Computed values

crystal  symmetry  experiment  theory  atomic volume [Å^3/atom]
orthorhombic tridymite (SiO2)  C2221  volume = 15.08 Å³/atom (diffraction)  non-SCC DFTB (tight binding)  13.9
2H-AlP  -  -  DFT (PBEsol)  20.5
Ta3NbO10  Pm, monoclinic  -  MACE-MPA-0 (machine-learned potential)  17.5
KNa3Se2  C2/m, monoclinic  -  DFT (PBE)  30.2
SrCu2Sb2  P4/nmm, tetragonal  -  PET-OMAD-S (machine-learned potential)  21.7
Cd4Se3S  P-43m, cubic  -  WC  27.0
GeSi3  R3m, rhombohedral  -  DFT (PBEsol)  20.6
HfTa2C3  I4/mmm  -  r2SCAN meta-GGA  11.5
Cu3Au-type PdAu3  -  -  r2SCAN meta-GGA  16.8
LuGaB4  Cmmm, orthorhombic  -  DFT (PBEsol)  9.9
InGa2AlSb2As2  Cm, monoclinic  -  DFT (PBE)  28.3
Ru2GeSi  P21  -  PET-MAD-S 1.6+D3(BJ) (machine-learned potential)  13.5
Sr2ZrSnO6  Fm-3m  -  DFT-LDA  13.4
La2OS2  Pnma, orthorhombic  -  SevenNet-l3i5 (machine-learned potential)  23.3
InGaSSe  P3m1, trigonal  -  PBE+D3(BJ)  25.2
Cs2LiLaCl6  I4/mmm, tetragonal  -  DFT (PBE)  31.8
γ-TiCu  P4/nmm, tetragonal  volume = 14.22 Å³/atom (diffraction)  DFT (PBE)  14.4
HfZrO4  Pban  -  DFT (PBE)  11.4
Pb5S3Te2  R-3m, rhombohedral  -  DFT (PBEsol)  28.5
PbGeF4  P21, monoclinic  -  DFT-LDA  14.1
Si2GeC  P-4m2  -  DFT-LDA  14.5
GeSiO4  C2  -  DFT (PBEsol)  15.8
InAlSb2  Cm, monoclinic  -  DFT-LDA  31.1
InCu3O2  R-3m  -  DFT (PBE)  16.6